{"compound": "monoclinic Al2N7Sc4Y", "space_group": "Cm", "system": "neutral antisite Y on the Sc sublattice (site 2 of 4), relative to the pure elements, supercell of 42 atoms", "method": "PBEsol", "defect formation energy [eV]": 1.04}
{"compound": "tetragonal ordered Sc0.5Al0.5N(1 1 0)", "space_group": "P4/mmm", "system": "t_film = 8.6 Å", "method": "HSE06", "calculated smallest direct gap [eV]": 2.518}
{"compound": "rhombohedral GaO3Sc", "space_group": "R-3", "method": "SCAN", "calculated band gap [eV]": 4.83}
{"compound": "monoclinic TiW4(1 0 0)", "space_group": "C2/m", "system": "t_film = 12.9 Å", "method": "PET-OMat-S (machine-learned potential)", "surface energy [J/m2]": 3.35}
{"compound": "tetragonal CNTaZr", "space_group": "P4/mmm", "method": "PBEsol", "density of states within about 0.2 eV of the Fermi level [states/eV per atom]": 0.319, "mean Fermi velocity [10⁵ m/s]": 8.918}
{"compound": "monoclinic AlGa2Li3O6(1 0 0)", "space_group": "C2/m", "system": "t_film = 12.9 Å", "method": "HSE06@PBE", "ionization energy [eV]": 6.49}
{"compound": "titanium disulfide (TiS2)", "system": "I on the S site in a sheet, 1 in every 24 substituted", "method": "PET-MAD-S 1.6 (machine-learned potential)", "substitution energy [eV]": 0.00}
{"compound": "NaCl-type yttrium bismuthide(1 1 0)", "system": "t_film = 8.8 Å", "method": "vdW-DF-cx", "surface energy [J/m2]": 1.18}
{"compound": "rock-salt LuS", "space_group": "Fm-3m", "method": "PBEsol", "volume [Å³/atom]": 18.7, "observed": "volume 19.21 Å³/atom (diffraction)"}
{"compound": "tetragonal yttrium tantalate (YTaO4)", "space_group": "I-4m2", "method": "SevenNet-l3i5 (machine-learned potential)", "lowest optical phonon at the zone centre (negative if imaginary) [cm⁻¹]": -40.16}
{"compound": "VPtNi", "space_group": "Imm2", "system": "(010) surface, 11.0 Å film", "method": "PW91", "density of states within about 0.2 eV of the Fermi level [states/eV per atom]": 1.282}
{"compound": "trigonal ordered MoS0.25Te1.75", "space_group": "P3m1", "system": "neutral vacant Te site (site 3 of 7), cell size N_atoms = 36", "method": "rev-vdW-DF2", "remark": "doubtful", "net spin moment of the cell [μB]": 0.118, "largest spin moment on one atom [μB]": 0.044}
{"compound": "rhombohedral Na3SSbSe3", "space_group": "R3m", "method": "PBE", "volume [Å³/atom]": 26.5}
{"compound": "RuGe2", "space_group": "Fm-3m", "system": "(111) surface, 16.9 Å film", "method": "PBE", "density of states within about 0.2 eV of the Fermi level [states/eV per atom]": 0.716}
{"compound": "HfTiO4", "space_group": "C2/m", "system": "(100) surface, 18.1 Å film", "method": "WC", "electron affinity [eV]": 3.66}
{"compound": "Ta2O5", "space_group": "Cmmm", "system": "Zr substituting for Ta, 25% Zr", "method": "LAK", "largest spin moment on one atom [μB]": 0.217}
{"compound": "monoclinic ordered CoSi0.25Ge0.75(0 1 0)", "space_group": "Cm", "system": "t_film = 9.1 Å", "method": "PBEsol", "mean distance to the nearest neighbour [Å]": 2.302, "distance between the film's outermost nuclei [Å]": 7.479, "shortest distance between two atoms [Å]": 2.233}
{"compound": "monoclinic Ge2Pd3PtSi2", "space_group": "Pm", "method": "LDA", "remark": "doubtful: it includes the strain energy of another functional's geometry", "energy of formation [eV/atom]": -0.56}
{"compound": "nevskite (bismuth monoselenide)", "space_group": "P-3m1", "method": "PBE+D3(BJ)", "lattice constant a [Å]": 4.223, "lattice constant c [Å]": 22.60, "observed": "a = 5.99 Å (298 K)"}
{"compound": "hexagonal tantalum diselenide (TaSe2)", "space_group": "P63/mmc", "system": "free-standing 2D crystal, thickness 1 layer", "method": "PBE", "density of states at the Fermi level [states/eV per atom]": 0.897}
{"compound": "NaLiTaNbO6", "space_group": "R3", "method": "HSE06@PBE", "calculated band gap [eV]": 5.09}
{"compound": "hexagonal AsO7SbSi", "space_group": "P63", "method": "SCAN", "remark": "doubtful: it includes the strain energy of another functional's geometry", "energy of mixing from SiSb2O7 and SiAs2O7 in the P63/m structure [meV/atom]": 16.93}
{"compound": "rhombohedral SSeW", "space_group": "R3m", "system": "free-standing 2D crystal, 2 layers thick", "method": "HSE06@PBE", "remark": "doubtful", "electron affinity [eV]": 4.26}
{"compound": "orthorhombic BGaO2S(0 1 0)", "space_group": "Ima2", "system": "t_film = 9.0 Å", "method": "HSE06@PBE", "ionization energy [eV]": 7.04}
{"compound": "ordered GeSTe0.75Se0.25", "system": "free-standing 2D crystal", "method": "HSE06", "remark": "doubtful: this k-mesh is coarse for a metal", "work function [eV]": 4.72}
{"compound": "trigonal HfN4NbTi2", "space_group": "P3m1", "system": "neutral antisite Hf on the Ti sublattice (site 2 of 2), relative to the pure elements, supercell of 32 atoms", "method": "PET-OMat-S (machine-learned potential)", "defect formation energy [eV]": -0.17}
{"compound": "In2GaAlP4", "space_group": "P3m1", "system": "(11-20) surface, 8.1 Å film", "method": "PBEsol", "remark": "doubtful: it includes the strain energy of another functional's geometry", "surface energy [J/m2]": 0.69}
{"compound": "tetragonal O6SnSr2Ti(1 0 0)", "space_group": "I4/m", "system": "t_film = 8.4 Å", "method": "HSEsol", "ionization energy [eV]": 7.34}
{"compound": "hexagonal InLaPt", "space_group": "P-62m", "method": "r2SCAN", "density of states within about 0.4 eV of the Fermi level [states/eV per atom]": 0.645}
{"compound": "tetragonal AsGa3Sb2(1 0 0)", "space_group": "I-4m2", "system": "t_film = 6.3 Å", "method": "r2SCAN", "ionization energy [eV]": 4.82}
{"compound": "hP12-tungsten diboride", "space_group": "P63/mmc", "system": "neutral vacant B site (site 3 of 3), cell size N_atoms = 48", "method": "PBEsol", "mean outward shift of the defect site's first shell of neighbours [Å]": -0.088, "largest shift of a host atom [Å]": 0.088}
{"compound": "monoclinic NNbO", "space_group": "C2/m", "method": "PBEsol", "remark": "doubtful", "hole mass (harmonic mean over directions) [m_e]": 1.757}